Simulation summary

Task: estimate the PBE result for ScFe5 [P6/mmm, hexagonal].
Answer: lattice constant a 4.831 Å, lattice constant c 3.945 Å, density 6.751 g/cm³, mean distance to the nearest neighbour 2.478 Å, shortest distance from Fe to its first shell of neighbours 2.415 Å and longest distance from Fe to its first shell of neighbours 2.416 Å

Task: estimate the PBE+U result for Co2NiP2O8 [P21/c, monoclinic].
Answer: largest spin moment on one atom 2.750 μB

Q: What does rev-vdW-DF2 give for Sc2SeTe2 [R-3m, rhombohedral]?
A: The volume is 26.9 Å³/atom.

As measured, unstrained Si (Cmcm) has a band gap of 1.29 eV (powder, optical absorption edge).
Task: estimate the PBEsol result for open-framework silicon (Si24) (-2.25% biaxial strain in the (001) plane).
Answer: theoretical band gap 0.31 eV

Task: estimate the PET-OMat-S (machine-learned potential) result for PdNi3Si4 [Pm, monoclinic] (+3% biaxial strain in the (001) plane).
Answer: volume 13.2 Å³/atom

Q: What does PET-OMat-S (machine-learned potential) give for ordered CoSi0.25Ge0.75 [R3, rhombohedral]?
A: The lowest optical phonon at the zone centre (negative if imaginary) is 140.8 cm⁻¹.

Task: estimate the r2SCAN result for Sn3S2Se [P-3m1, trigonal].
Answer: formation energy -0.41 eV/atom

Task: estimate the PBE0@PBE result for a free-standing 2D crystal of lead diiodide (+1% biaxial strain in its plane).
Answer: electron affinity 3.30 eV

Task: estimate the PBE result for BaSrZr2O6 [Fm-3m, cubic] (on the lattice of BaSrTi2O6).
Answer: theoretical smallest direct gap 3.554 eV

Experiment gives HgSe (F-43m) a volume of 27.98 Å³/atom (diffraction).
Task: estimate the r2SCAN+D3(BJ) result for cinnabar-type mercuric selenide [P3221, trigonal].
Answer: volume 26.4 Å³/atom

Q: What does optB86b-vdW give for ordered Pd2Ge0.5Si0.5 [C2/m, monoclinic]?
A: The theoretical band gap is 0.00 eV.

Q: What does PET-OMAD-S (machine-learned potential) give for BiTaSe4 [P-6m2] (remark: doubtful: it includes the strain energy of another functional's geometry)?
A: The formation energy is -0.34 eV/atom.

Task: estimate the PET-MAD-S 1.6 (machine-learned potential) result for BaCaHfZrO6 [Pmmm] (at 6 GPa).
Answer: volume 13.7 Å³/atom

Q: What does LDA give for AuAgBrI [P3m1, trigonal] (remark: doubtful: it includes the strain energy of another functional's geometry)?
A: The formation energy is -0.23 eV/atom.

Q: What does r2SCAN give for a free-standing 2D crystal of ScGe2SbS5 (-1% uniaxial strain along a shortest lattice vector) (remark: doubtful)?
A: The electron affinity is 5.58 eV.

Q: What does MACE-MPA-0 (machine-learned potential) give for GeSi3 [Cmcm] (+4.5% uniaxial strain along [001])?
A: The volume is 21.5 Å³/atom.